* Cd$_2$SeTe [I$\bar{4}$2d], at a pressure of 2 GPa: HSE06 calculated smallest direct gap 1.525 eV
* W$_3$TiCN$_3$ [P4mm], keeping the Hf$_3$TiCN$_3$ lattice: HSE06 calculated band gap 0.00 eV
* SiN [Pnnm]: r2SCAN density 2.803 g/cm³, mean distance to the nearest neighbour 1.739 Å, lattice constant a 4.794 Å, lattice constant b 7.210 Å, lattice constant c 2.886 Å, mean distance from the Si site to its 4 nearest neighbours 1.895 Å [measured: SiN (phase not stated): density = 3.17 g/cm³ (silicocyanogen, (Si2N2)x)]
* MgMnPd$_4$Au$_2$N$_2$ [I4/mmm]: PET-OMat-S (machine-learned potential) (remark: not the ground state; without LO-TO splitting) top optical phonon 604 cm⁻¹
* Au$_5$Pd [P4/mmm]: r2SCAN lowest optical phonon at the zone centre (negative if imaginary) 40.00 cm⁻¹
* AuGaSe$_2$ [C2], keeping the AuInSe$_2$ lattice: WC calculated band gap 0.45 eV
* Ti$_2$Sn [P6$_3$/mmc]: r2SCAN volume 18.1 Å³ per atom [measured: volume = 17.81 Å³/atom (diffraction)]
* PtAg$_3$ [Pm$\bar{3}$m], +2% uniaxial deformation along [001]: HSE06 lowest optical phonon at the zone centre (negative if imaginary) 106.6 cm⁻¹
* Al2In2PAsSb2 [Fmm2], -2% uniaxial strain along [100]: PET-OMat-S (machine-learned potential) (remark: without LO-TO splitting) top optical phonon 363 cm⁻¹
* CsRbInGaO4 [I-4], at 3 GPa: r2SCAN static permittivity 9.8
* Be$_4$SO$_7$ [F$\bar{4}$3m]: GW (G₀W₀@HSE06) calculated smallest direct gap 4.059 eV
* Rb$_4$OSe [P4/mmm]: PBEsol (remark: without LO-TO splitting) top optical phonon 190 cm⁻¹
* Ba$_2$ZnCdSn$_2$ [C2/m]: LDA (remark: doubtful: it includes the strain energy of another functional's geometry) energy of mixing from BaZnSn and BaCdSn in the P63/mmc structure 3.961 meV/atom
* 1T-ZrS$_2$: rev-vdW-DF2 mean lattice thermal conductivity at 300 K 12.06 W/(m K), lattice thermal conductivity across the c axis at 300 K 16.20 W/(m K), lattice thermal conductivity along the c axis at 300 K 3.790 W/(m K), mean lattice thermal conductivity at 300 K with a single isotope of each element 12.25 W/(m K) [measured: thermal conductivity = 2.22 W/(m K)]
* KNaGe$_2$H$_6$ [Pm]: r²SCAN+D3(BJ)-ATM energy of formation -0.13 eV per atom
* Ga$_3$BP$_4$ [Amm2]: PBEsol volume 17.8 Å³ per atom
* Rb$_4$HI$_3$ [Pm$\bar{3}$m]: PET-OMAD-S (machine-learned potential) volume 45.6 Å³ per atom
* Mg$_3$HgSe$_4$ [P$\bar{4}$3m]: r2SCAN energy of formation -1.16 eV per atom
* Ir$_4$Ga$_3$Zn [P4/mmm]: PET-OMat-S (machine-learned potential) lowest optical phonon at the zone centre (negative if imaginary) 52.70 cm⁻¹
* SrMgS2O8 [R-3]: vdW-DF3-opt1 mean electron mass 0.49 electron masses
* AlGaNP [P1], +2.25% uniaxial deformation along [100]: r2SCAN volume 15.4 Å³ per atom
* Ge2BiGaSe5 [Cm]: PBEsol hole mass (harmonic mean over directions) 0.343 m_e
* Cu2Co2PtNi [P4/mmm], +1% biaxial strain in the (001) plane, other dimensions held: SevenNet-l3i5 (machine-learned potential) (remark: without LO-TO splitting) top optical phonon 288 cm⁻¹
* B8 MgTe, +1.5% (11$\bar{2}$0) biaxial strain: HISS+SOC calculated band gap 1.54 eV [measured: unstrained MgTe (phase not stated): band gap = 3.49 eV]